Simulation summary

RbCuMnTe2 (I-4m2), +2.4% uniaxial strain along [001] by HSE → lattice constant a 4.392 Å, lattice constant c 15.80 Å, density 5.003 g/cm³, mean distance to the nearest neighbour 2.970 Å, shortest distance from Mn to its first shell of neighbours 2.746 Å, longest distance from Mn to its first shell of neighbours 3.106 Å
GeS2 (P42/nmc), at 2 GPa by HSE06+D3 → lattice constant a 3.445 Å, lattice constant c 10.71 Å, density 3.575 g/cm³, mean distance to the nearest neighbour 2.218 Å, shortest distance from S to its first shell of neighbours 2.218 Å, longest distance from S to its first shell of neighbours 2.218 Å [lab value: GeS2 (P42/nmc) at ambient pressure: a = 3.469, c = 10.975 Å (powder, Rietveld refinement); GeS2 (orthorhombic, Fdd2) at ambient pressure: density = 2.94 g/cm³ (single crystal)]
Fe5Si7 (I4mm), -2% equibiaxial strain in (001) by GGA-PBEsol → lattice constant a 7.220 Å, lattice constant c 5.598 Å, density 5.415 g/cm³, mean distance to the nearest neighbour 2.253 Å, shortest distance from Fe to its first shell of neighbours 2.169 Å, longest distance from Fe to its first shell of neighbours 2.466 Å
ordered In0.5Ga1.5NAs (R3m), external pressure of 8 GPa by r²SCAN (remark: doubtful: the cell's symmetry or starting geometry may have kept it from a lower structure) → lattice constant a 3.547 Å, lattice constant c 36.55 Å, density 6.279 g/cm³, mean distance to the nearest neighbour 2.136 Å, shortest distance from In to its first shell of neighbours 2.114 Å, longest distance from In to its first shell of neighbours 2.114 Å
Hf2Zr3N4 (P-3m1), external pressure of 3 GPa by r²SCAN → lattice constant a 3.207 Å, lattice constant c 13.16 Å, density 9.732 g/cm³, mean distance to the nearest neighbour 2.258 Å, shortest distance from Hf to its first shell of neighbours 2.221 Å, longest distance from Hf to its first shell of neighbours 2.243 Å
RuIrCo4 (C2/m) by GGA-PBEsol → lattice constant a 8.347 Å, lattice constant b 4.486 Å, lattice constant c 4.959 Å, density 11.56 g/cm³, mean distance to the nearest neighbour 2.439 Å, β of the conventional cell 125.1 °
InBi (P4/nmm), +1% axial strain in the [110] direction by r²SCAN → lattice constant a 4.896 Å, lattice constant c 5.262 Å, density 8.526 g/cm³, mean distance to the nearest neighbour 3.091 Å, shortest distance from Bi to its first shell of neighbours 3.091 Å, longest distance from Bi to its first shell of neighbours 3.091 Å [lab value: unstrained InBi (tetragonal P4/nmm): a = 5.01 Å (powder XRD refinement)]
Pt2Cu3Au3 (P2/m), ordering with P2/m symmetry, 67% of pairs unlike by r²SCAN → lattice constant a 4.693 Å, lattice constant b 2.788 Å, lattice constant c 9.279 Å, density 16.46 g/cm³, mean distance to the nearest neighbour 2.682 Å, β of the conventional cell 103.2 °
Pt5Ni (P4/mmm), ferromagnetic configuration by GGA-PBEsol → lattice constant a 2.745 Å, lattice constant c 11.36 Å, density 20.06 g/cm³, mean distance to the nearest neighbour 2.662 Å
ZnWSe4 (P2/c) by GGA-PBEsol → lattice constant a 5.641 Å, lattice constant b 7.531 Å, lattice constant c 6.174 Å, density 7.155 g/cm³, mean distance to the nearest neighbour 2.434 Å, β of the conventional cell 90.65 °
BaCuSeF (P4/nmm) by HSE (remark: doubtful: the cell may not be fully relaxed) → lattice constant a 4.225 Å [lab value: a = 4.239, c = 9.122 Å]
Fe4PtNi (Cmmm), +1.6% biaxial strain in the (001) plane by GGA-PBEsol → lattice constant a 3.609 Å, lattice constant b 11.41 Å, lattice constant c 3.476 Å, density 11.07 g/cm³, mean distance to the nearest neighbour 2.505 Å, shortest distance from Ni to its first shell of neighbours 2.505 Å
SO2 (Aea2) by HSE06+D3 → lattice constant a 6.095 Å, lattice constant b 5.957 Å, lattice constant c 6.279 Å, density 1.867 g/cm³, mean distance to the nearest neighbour 1.423 Å, shortest distance from O to its first shell of neighbours 1.423 Å [lab value: a = 6.07, b = 5.94, c = 6.14 Å (143 K, diffraction, on the paper's own axes); SO2 (phase not stated): density = 1.928 g/cm³ (82 K)]
Sc5Pt4Li (P4/mmm), -1.6% equibiaxial strain in (001) by r²SCAN → lattice constant a 3.319 Å, lattice constant c 16.44 Å, density 9.280 g/cm³, mean distance to the nearest neighbour 2.832 Å, shortest distance from Li to its first shell of neighbours 2.991 Å, longest distance from Li to its first shell of neighbours 3.356 Å
rhombohedral V2O3 by r²SCAN → lattice constant a 4.982 Å, lattice constant c 14.04 Å, density 4.949 g/cm³, mean distance to the nearest neighbour 1.973 Å [lab value: a = 4.952, c = 14.005 Å (corundum, 298 K), density = 4.87 g/cm³ (corundum, given as specific gravity)]
Pb2Sn2MgS5 (R3m) by r²SCAN → lattice constant a 4.061 Å, lattice constant c 50.48 Å, density 5.779 g/cm³, mean distance to the nearest neighbour 2.848 Å, shortest distance from S to its first shell of neighbours 2.699 Å, longest distance from S to its first shell of neighbours 2.999 Å
RbFeF6 (R-3m), moments aligned in the same direction by GGA-PBEsol → lattice constant a 7.580 Å, lattice constant c 7.375 Å, density 3.466 g/cm³, mean distance to the nearest neighbour 1.911 Å
SnGePb6 (Pmm2), at 1 GPa by r²SCAN → lattice constant a 4.698 Å, lattice constant b 4.715 Å, lattice constant c 13.54 Å, density 7.944 g/cm³, mean distance to the nearest neighbour 2.866 Å, shortest distance from Pb to its first shell of neighbours 2.780 Å
ordered AgBS1.5Se0.5 (C2), ordering with C2 symmetry, 54% of pairs unlike by HSE → lattice constant a 10.57 Å, lattice constant b 5.470 Å, lattice constant c 5.676 Å, density 5.118 g/cm³, mean distance to the nearest neighbour 2.105 Å
Y2Ge2O7 (P4_32_12) by r²SCAN → lattice constant a 6.814 Å, lattice constant c 12.41 Å, density 5.015 g/cm³, mean distance to the nearest neighbour 1.836 Å [lab value: a = 6.806, c = 12.37 Å (Er2Ge2O7 type, X-ray powder diffraction)]
VAu2 (Cmcm) by GGA-PBEsol (remark: doubtful) → lattice constant a 8.486 Å [lab value: a = 8.482, b = 4.81, c = 4.684 Å (diffraction, on the paper's own axes)]
In5AlP3Sb3 (Amm2) by r²SCAN → lattice constant a 18.00 Å, lattice constant b 5.640 Å, lattice constant c 5.735 Å, density 6.044 g/cm³, mean distance to the nearest neighbour 2.705 Å, shortest distance from P to its first shell of neighbours 2.562 Å
UCu2P2O10 (C2/m), +2% equibiaxial strain in (010) by GGA-PBEsol → lattice constant a 14.41 Å, lattice constant b 5.690 Å, lattice constant c 5.140 Å, density 4.848 g/cm³, mean distance to the nearest neighbour 1.654 Å, shortest distance from O to its first shell of neighbours 1.521 Å [lab value: UCu2P2O10 (C2/m): a = 14.04, b = 5.76, c = 5.028 Å (on the paper's own axes)]
TiNbSi4 (C2/m), +3% biaxial strain in the (001) plane by r²SCAN → lattice constant a 14.23 Å, lattice constant b 3.635 Å, lattice constant c 7.044 Å, density 4.613 g/cm³, mean distance to the nearest neighbour 2.509 Å, shortest distance from Ti to its first shell of neighbours 2.616 Å